Simulation summary

Within r²SCAN+rVV10, Ni2YB2C in I4/mmm is found to have a density of electronic states g(E) within roughly 0.4 eV on either side of the Fermi level of 0.374 states/eV per atom.
Within PBE, Zr at the Hf position (Zr_Hf) (site 2 of 2) in TaHfN2 in Amm2 (16.7% Zr substitution) is found to have a density of electronic states g(E) within roughly 0.4 eV on either side of the Fermi level of 0.316 states/eV per atom.
Within LDA, In8NiCuAg2 in P422 is found to have a density of electronic states g(E) within roughly 0.4 eV on either side of the Fermi level of 0.391 states/eV per atom.
A neutral Al vacancy in Mo2AlC MAX phase in P63/mmc (32-atom cell) was studied in PBE, where its density of electronic states g(E) within roughly 0.4 eV on either side of the Fermi level equals 0.558 states/eV per atom.
Within PBEsol, Au at the Cu position (Au_Cu) in NiAs-type CuSn (25% Au substitution) is found to have a density of electronic states g(E) within roughly 0.4 eV on either side of the Fermi level of 0.330 states/eV per atom.
Within AM05, Zn substituting for Al in Al2Cu in P-3m1 (12.5% Zn) is found to have a density of electronic states g(E) within roughly 0.4 eV on either side of the Fermi level of 0.303 states/eV per atom.
Co at the Ni position (Co_Ni) in rammelsbergite (NiAs2) in Pnnm (site fraction 1/8) was studied in PBE, where its density of electronic states g(E) within roughly 0.4 eV on either side of the Fermi level equals 0.340 states/eV per atom.
Al at the Sn position (Al_Sn) (next to 8 Ag and 4 Zr) in Sn2Ag3Zr3 in P4mm (12.5% Al substitution) was studied in LDA, where its density of electronic states g(E) within roughly 0.4 eV on either side of the Fermi level equals 0.486 states/eV per atom.
L12 GaFe3 was studied in r2SCAN, where its density of electronic states g(E) within roughly 0.4 eV on either side of the Fermi level equals 0.392 states/eV per atom, its spin polarization near E_F equals -45.54 % and its largest atomic spin magnetic moment equals 2.530 μ_B. Experiment gives GaFe3 (Fm-3m) an ordered moment of 2.5 μB (for Fe).
Within PBEsol, Zr substituting for Hf in HfVSi in P4/nmm (12.5% Zr) is found to have a density of electronic states g(E) within roughly 0.4 eV on either side of the Fermi level of 0.478 states/eV per atom.
Ag at the Ru position (Ag_Ru) in orthorhombic RuB2 (site fraction 1/16) was studied in PBEsol, where its density of electronic states g(E) within roughly 0.4 eV on either side of the Fermi level equals 0.280 states/eV per atom.
CdPbSn2SeTe3 in Pmmm was studied in PBEsol, where its density of electronic states g(E) within roughly 0.4 eV on either side of the Fermi level equals 0.150 states/eV per atom and its formation energy referenced to the Pmmm phases of Pb3CdSeTe3 and Sn3CdSeTe3 equals -3.309 meV atom⁻¹.
Within PBEsol, VTiO4 in Pnc2 is found to have a density of electronic states g(E) within roughly 0.4 eV on either side of the Fermi level of 0.419 states/eV per atom, a spin polarization near E_F of 91.59 % and a largest atomic spin magnetic moment of 0.937 μ_B.
Hf substituting for Zr in ZrTiMoSi6 in P2 (1 in 4) was studied in PBE, where its density of electronic states g(E) within roughly 0.4 eV on either side of the Fermi level equals 0.293 states/eV per atom.
Within PBEsol, Ni3Co4Mn in P-4m2 is found to have a density of electronic states g(E) within roughly 0.4 eV on either side of the Fermi level of 1.255 states/eV per atom, a spin polarization near E_F of -26.86 % and a largest atomic spin magnetic moment of 2.668 μ_B.
Within PBEsol, Ga at the Si position (Ga_Si) (site 2 of 2) in PdPtSi2 in Pmn21 (25% Ga substitution) is found to have a density of electronic states g(E) within roughly 0.4 eV on either side of the Fermi level of 0.231 states/eV per atom.